In2PbTe [I-42d] by HSE06+D3 -> volume 36.1 Å³/atom
CaTiAs2 [R-3m] by DFT-r2SCAN -> bulk modulus 78 GPa
CrSbO4 [Cmmm], start: r²SCAN by G0W0 from r2SCAN -> band gap by G0W0 from r2SCAN 2.67 eV, least direct gap within one spin by G0W0 from r2SCAN 2.78 eV, splitting of the conduction edge between the spins by G0W0 from r2SCAN 0.00 eV, splitting of the valence edge between the spins by G0W0 from r2SCAN 0.00 eV
CdSc2O2 [I4/mmm] by DFT-r2SCAN -> volume 15.4 Å³/atom
Cu2CdSiTeS3 [Cm] by DFT-HSE06 -> volume 21.4 Å³/atom
orthorhombic V2O5 [Pmmn] by r2SCAN+rVV10 -> calculated least direct gap 2.37 eV; vs experimental value: smallest direct gap 2.3 eV (powder, diffuse reflectance)
MgGeO3 [R3c] by r2SCANh -> calculated band gap 4.62 eV; vs experimental value: MgGeO3 (Pbca): optical gap 5.68 eV (polycrystal, 295 K, diffuse reflectance)
Mn3Al5 [P4/mmm] by DFT-r2SCAN -> width of the hyperbolic range of photon energy 0.00 eV, chroma C* 2, lightness L* 82, redness a* -1, yellowness b* 2, least plasma energy over polarisations 2.53 eV
LiGaO2 [Pna21] by Boltzmann equation in r2SCAN -> share of the lattice thermal conductivity that is tunnelling between modes at 300 K by the Boltzmann equation in r2SCAN 0.96 %, ratio of the best direction's lattice thermal conductivity to the worst's at 300 K by the Boltzmann equation in r2SCAN 1.16, lattice thermal conductivity in its worst direction at 300 K by the Boltzmann equation in r2SCAN 20.05 W/(m K), mean width of the phonons, as a share of their frequency, at 300 K by the Boltzmann equation in r2SCAN 0.93 %, mean lattice thermal conductivity in r2SCAN at 300 K 21.75 W/(m K); vs experimental value: thermal conductivity 17 W/(m K) (single crystal, 295 K, 3-omega)
Sr(SH)Br [P63mc] by r2SCAN+rVV10 -> volume 25.9 Å³/atom
LiTaO2 [P63/mmc] by r2SCANh -> net moment 0.00 μB/atom
Sc3Bi2Se [Immm] by DFT-r2SCAN -> calculated band gap 0.00 eV
Pt2B [Pnnm] by rev-vdW-DF2 -> net moment 0.00 μB/atom
Pd4Ag3(10-14) slab [R-3m] by DFT-r2SCAN -> surface energy 1.35 J/m2
cubic Hf3N4 by DFT-r2SCAN -> share of the heat-carrying phonons' scattering that is by four-phonon collisions in r2SCAN at 300 K 4.84 %
MgZn2P2 [P-3m1] by TASK -> calculated band gap 1.67 eV
HfZr2N4 [Pnma] by DFT-r2SCAN -> volume 11.7 Å³/atom
ottemannite Sn2S3 [Pnma] by DFT-HSE06 -> least vertical distance from the electrons' band to the next, near its edge, in HSE06, up to 5 eV 0.00 eV, mean mass of the heavier carrier in HSE06 0.83 mₑ
MgSn(BO3)2 [R-3] by DFT-r2SCAN -> lattice thermal conductivity in its best direction at 300 K by the Boltzmann equation in r2SCAN 17.71 W/(m K)
PdP4 [P21/c] by DFT-r2SCAN -> volume 17.0 Å³/atom
TiW3P4 [Pm], (101) surface by DFT-r2SCAN -> surface energy 1.63 J/m2
CrSb2S4Br [C2/m], temperature: 300 by Boltzmann equation in PET-OMat, on a structure that the potential relaxed and DFT didn't (remark: without scattering by spins) -> mean lattice thermal conductivity at 300 K by the Boltzmann equation in a learned potential 1.54 W/(m K), lattice thermal conductivity in its best direction at 300 K by the Boltzmann equation in a learned potential 2.95 W/(m K), lattice thermal conductivity in its worst direction at 300 K by the Boltzmann equation in a learned potential 0.48 W/(m K), ratio of the best direction's lattice thermal conductivity to the worst's at 300 K by the Boltzmann equation in a learned potential 6.09, mean lattice thermal conductivity with one isotope of each element at 300 K by the Boltzmann equation in a learned potential 1.55 W/(m K), lattice thermal conductivity along a at 300 K by the Boltzmann equation in a learned potential 1.03 W/(m K)
Au6Cd8Al(2-1-16) slab [R-3] by DFT-r2SCAN -> surface energy 0.82 J/m2
TiMo7(3 1 0) slab [Im-3m] by DFT-r2SCAN -> surface energy 3.29 J/m2
Ni7B3 [P63mc], wavelength: 633, thickness: 10 by DFT-r2SCAN -> yellowness b* 7, chroma C* 7, share of sunlight that a flat surface absorbs 39 %, transmittance of daylight through a film 10 nm thick 29 %, width of the hyperbolic range of photon energy 0.00 eV, contrast of the reflectance between polarisations at 633 nm 3 points
TiTaOs2 [Fm-3m] by DFT-r2SCAN -> volume 15.3 Å³/atom
LiAcBi(30-31) slab [P-6m2] by r2SCAN+rVV10 -> surface energy 0.89 J/m2
La2ZnO4 [Pnma] by Boltzmann equation in the hybrid HSE06 -> share of the lattice thermal conductivity that is tunnelling between modes at 300 K by the Boltzmann equation in HSE06 12.00 %, ratio of the best direction's lattice thermal conductivity to the worst's at 300 K by the Boltzmann equation in HSE06 1.65, lattice thermal conductivity in its worst direction at 300 K by the Boltzmann equation in HSE06 2.62 W/(m K), mean width of the phonons, as a share of their frequency, at 300 K by the Boltzmann equation in HSE06 3.80 %, mean lattice thermal conductivity at 300 K by the Boltzmann equation in HSE06 3.51 W/(m K), mean lattice thermal conductivity in HSE06 at 300 K in grains of 20 nm 1.54 W/(m K)
HgGa4As4Se [Imm2] by r2SCAN+rVV10 -> net moment 0.00 μB/atom
BaH(OH) [P4/nmm] by G0W0 from r2SCAN (with r2SCAN's spin-orbit coupling added) -> calculated least direct gap by G0W0 with spin-orbit coupling 5.04 eV, calculated excess of the least direct gap over the band gap by G0W0 with spin-orbit coupling 0.00 eV
CdAlSbS [R3m] by G0W0 from r2SCAN -> calculated band gap by G0W0 to which the spectrum is moved 1.29 eV, calculated band gap by G0W0 1.29 eV
ScHf5N5(1 0 1) slab [C2/m] by DFT-r2SCAN -> surface energy 1.73 J/m2